We ran r2SCAN0 on γ-CuBr (F$\bar{4}$3m, #216) (remark: without LO-TO splitting) and found that its ω$_{max}$(Γ) is 133 cm-1. In experiments on it, the highest zone-centre phonon is 138 cm⁻¹ (single crystal, 80 K, Raman).